Computed values

alpha-LiFeO2-type InLiO2
functional: PBEsol
unit-cell parameter a: 4.334 angstrom
c-axis lattice parameter: 9.284 angstrom
density ρ: 5.856 g cm⁻³
⟨dNN⟩: 2.172 angstrom
min. internuclear distance: 2.172 angstrom
lab value: a = 4.3, c = 9.32 Å (tetragonal α-LiFeO2 structure)

A-type Ce2O3
functional: r²SCAN
net spin moment: 0.39 Bohr magnetons per atom

hafnium chromium nitride Hf2CrN3 (P-3m1), (10-10) slab, slab thickness = 8.2 Å
functional: PBE
net spin moment: 0.23 Bohr magnetons per atom

AlGaIn3PAs4 (Cm)
functional: r²SCANh
computed bandgap energy: 1.19 eV

MgH4ZnO4, point defect Vac_{H}^{0} (site 1 of 2) in a sheet, 20-atom supercell
functional: LDA
remark: doubtful
vacuum work function: 4.99 eV

cobalt nickel silicide CoNiSi4 (P4/mmm), (101) slab, slab thickness = 12.3 Å
functional: PBE
computed bandgap energy: 0.00 eV

Rb4B4Se9S3 (P1)
functional: PET-MAD-S 1.6+D3(BJ) (machine-learned potential)
K0: 21 GPa

wolframite TaInO4
functional: HSE06
computed largest energy gap near the Fermi level: 5.349 eV
computed occupied-unoccupied gap: 5.349 eV

SiC2 (P-3m1), (11-20) slab, slab thickness = 4.4 Å
functional: RPBE
remark: doubtful: it includes the strain energy of another functional's geometry
E_surf: 1.54 J m⁻²

SnPS3 (R-3)
functional: HSE06
computed largest energy gap near the Fermi level: 2.098 eV
computed occupied-unoccupied gap: 2.098 eV

zirconium titanium nitride Zr2TiN3 (P-3m1), (10-10) slab, slab thickness = 10.9 Å
functional: PBEsol
vacuum work function: 3.59 eV

cesium rubidium barium iodide Cs3RbBa4I12 (Pm)
functional: LDA
remark: doubtful: it includes the strain energy of another functional's geometry
ΔHf: -2.03 eV/atom

YB3C3 (R3m)
functional: PBEsol
computed bandgap energy: 0.78 eV

Al6As5P (P31m)
functional: PBE
volume: 23.0 Å3/atom

AlRhCo2 (Pmmm), (110) surface, 4.2 Å film
functional: LDA
net spin moment: 0.86 Bohr magnetons per atom

Zn2NCl (R3m)
functional: PET-OMAD-S+D3(BJ) (machine-learned potential)
remark: without LO-TO splitting
highest phonon wavenumber at q = 0 (without LO–TO splitting): 608 cm⁻¹

hafnium zirconium tin oxide Hf2ZrSnO8 (Pmmm)
functional: HSE03
computed largest energy gap near the Fermi level: 3.849 eV
computed occupied-unoccupied gap: 3.849 eV

PtSTe (P3m1)
functional: PBE+D3(BJ)
density of electronic states g(E) within roughly 0.4 eV on either side of the Fermi level: 0.273 states/eV per atom

hexagonal WO3 (P6/mmm), (11-20) slab, slab thickness = 12.3 Å
functional: PBEsol
VBM depth below vacuum: 7.03 eV

orthorhombic WTe2, isolated sheet, 3-layer slab
functional: r²SCAN+SOC
vacuum work function: 4.44 eV
lab value: WTe2 (Pmn21): work function = 4.9 eV ((001) face, laser ARPES)

Ir2Cu intermetallic (I4/mcm)
functional: PBEsol
density of electronic states g(E) within roughly 0.2 eV on either side of the Fermi level: 1.417 states/eV per atom

niobium silicide NbSi2 (P3_212), point defect Vac_{Si}^{0}, 27-atom cell, Nb-rich growth conditions
functional: PBEsol
E_form: 1.95 eV

lithium gallium selenide LiGaSe2 (P-4m2), point defect Na_{Li}, site fraction 1/8
functional: HSE06@PBE
computed largest energy gap near the Fermi level: 2.103 eV
computed occupied-unoccupied gap: 2.103 eV
lab value: LiGaSe2 (Pna21): band gap = 3.66 eV (at 80 K, from the optical absorption edge, on a single crystal)

spinel ZnIn2O4 (Fd-3m), neutral Cu interstitial, 28-atom cell, from the pure elements
functional: PBE+D3(BJ)
remark: doubtful: it includes the strain energy of another functional's geometry
E_form: 2.70 eV

tin oxide SnO2 (Pbca), point defect Vac_{Sn}^{0}, 48-atom supercell
functional: PBEsol
total magnetic moment per cell: 4 μ_B
maximum spin magnetic moment on a single atom: 0.559 μ_B

aluminum tantalum oxide AlTaO4 (P2/c)
functional: PBEsol
min. internuclear distance: 1.894 angstrom

Mg2SiO4 (Fd-3m), point defect Vac_{Mg}^{0}, 56-atom supercell
functional: r²SCAN+rVV10
total magnetic moment per cell: 2 μ_B
maximum spin magnetic moment on a single atom: 0.200 μ_B

Ge, (111) slab, H-passivated thin film, t = 19.7 Å
functional: PBE
E_vac − E_CBM: 3.87 eV

β-cristobalite SiO2 (I-42d), neutral O vacancy, 24-atom cell, O-rich
functional: r²SCAN
remark: doubtful
E_form: 5.53 eV

RuNiAl2 intermetallic (Fm-3m), point defect Ga_{Al}, site fraction 1/16
functional: PBE+rVV10L
density of electronic states g(E) within roughly 0.4 eV on either side of the Fermi level: 0.367 states/eV per atom

C (Fd-3m), (111) slab, H-passivated thin film, t = 14.4 Å
functional: AM05
remark: doubtful
computed bandgap energy: 3.98 eV
lab value: bulk C (diamond II, Fd-3m): band gap = 5.47 eV

ordered GaP0.5Sb0.5 (R3m), point defect Sb_{P}^{0}, 28-atom supercell
functional: LDA
density of electronic states g(E) within roughly 0.4 eV on either side of the Fermi level: 0.049 states/eV per atom